Ta2O5 (Cmmm) | r²SCAN (remark: without LO-TO splitting) | maximum zone-center phonon frequency (no LO-TO splitting): 859 cm-1
Nb2O3Br3 (C2) | r²SCAN+rVV10 | electron effective mass: 0.89 m0
AsCuNa (P63/mmc), wavelength: 1550, thickness: 10 | PBE | smallest principal plasma frequency ħω_p: 2.48 eV | transparency bandwidth above the lowest plasmon energy: 0.20 eV | 1550 nm reflectivity: 74 % | −Re(ε)/Im(ε) at a wavelength of 1550 nm: 1.14 | color coordinate L*: 64 | CIE a*: 44
NaLuS2 (R-3m) | r²SCAN | formation enthalpy: -2.11 eV per atom
α-strontium metatantalate | r²SCAN | mean atomic volume: 13.2 Å3/atom [experimental value: volume = 13.12 Å³/atom (diffraction)]
P2SeZn4 (I-4m2), gap: HSE06, wavelength: 589, thickness: 500 | an independent-particle absorption spectrum (r²SCAN, shifted to HSE06's gap) | calculated absorption onset offset E_onset − Eg: 0.18 eV | difference in optical absorption threshold between polarizations: 0.18 eV | optical absorption coefficient α at 589 nm: 3.39 per μm | maximum theoretical power conversion efficiency (PCE) of a solar absorber layer 500 nm thick: 27.0 % | n at 589 nm: 3.47 | birefringence (λ = 589 nm): 0.175
TaO2I (Cmcm) | r²SCAN+rVV10 | calculated energy gap: 1.27 eV
scandium monoselenide (ScSe) (P63/mmc) | r²SCAN+rVV10 | mean atomic volume: 20.4 Å3/atom [experimental value: ScSe (Fm-3m): volume = 20.09 Å³/atom (diffraction)]
MgP2H2F10 (P-1) | HSE06 | calculated minimum direct energy gap: 9.60 eV
Hf6NZr2 (P-3m1) | r²SCAN | mean atomic volume: 20.5 Å3/atom
Ge2PdSr (Cmcm) | phonons alone in r²SCAN, at 300 K | r2SCAN electron mean free path at 300 K: 4.6 nm
niobium tin carbide MAX phase | r²SCAN | formation enthalpy: -0.48 eV per atom
potassium tribromide (KBr3) (Pnnm) | r²SCAN+rVV10 | pressure derivative of the average refractive index (dn/dP): 78.29 10⁻³ per GPa | maximum M2 (longitudinal acoustic mode): 279.1 10⁻¹⁵ s³/kg | maximum n⁷p²/(ρv) for Brillouin scattering: 2573.6 10⁻⁹ m² s/kg
Li2BaSrBi2 (P-6m2) | r²SCAN+rVV10 | mean atomic volume: 31.0 Å3/atom
rubidium germanium bromide (RbGeBr3) (Pna21) | r²SCAN+rVV10, for one domain at 0 K | magnitude of the longitudinal piezoelectric coefficient d33 along c: 12.0 pC/N
sodium bismuth titanate (NaBiTi2O6) (P4mm) | r²SCAN | ρ: 5.99 g/cm³ | decomposition energy (negative if stable): 60 meV per atom | E_coh: 5.57 eV per atom [experimental value: Na0.5Bi0.5TiO3 (alloy, rhombohedral perovskite, R3c): density = 6.01 g/cm³ (ceramic, X-ray density, powder XRD Rietveld)]
Al7Zn (Fm-3m) | PBEsol | isochoric thermal pressure coefficient γV at 300 K calculated with PBEsol: 5.20 MPa/K | B(αV/3)² at 300 K calculated with PBEsol: 36.2 J/(m³ K²)
CeNBr (P4/nmm) | r²SCAN+rVV10 | static relative permittivity: 26.0
GeTa (Pnma) | r²SCAN+rVV10 | magnetization M: 0.00 μ_B/atom
CsHf2O6Sm (Pmc21) | r²SCAN | mean atomic volume: 14.1 Å3/atom
CaFe2O4-type BaLa2O4 | HSE06 | calculated minimum direct energy gap: 4.61 eV
β-NaFeO2-type zinc germanium nitride, element: Ge | r²SCAN+rVV10, harmonic | RMS displacement of Ge along one axis at 298 K (r2SCAN+rVV10): 0.054 Å
As2Se4Sn (R-3m) | r²SCAN+rVV10 | calculated energy gap: 0.39 eV
CoLaO6Te (P312), temperature: 300 | Boltzmann equation in PET-OMat, on a structure that the potential relaxed and DFT didn't | MLIP-BTE ⟨κ_lat⟩ at 300 K: 7.65 W m-1 K-1 | lattice thermal conductivity along the most conductive direction at 300 K from the Boltzmann transport equation with a machine-learned potential: 7.98 W m-1 K-1 | lowest directional lattice thermal conductivity at 300 K from the Boltzmann transport equation with a machine-learning interatomic potential: 7.00 W m-1 K-1 | max-to-min anisotropy ratio of the phonon thermal conductivity at 300 K from BTE calculations with a machine-learned force field: 1.14 | average isotopically pure lattice thermal conductivity at 300 K (BTE, machine-learning potential): 7.70 W m-1 K-1 | average fractional linewidth Γ/ω at T = 300 K from the phonon BTE with an ML potential: 0.9 %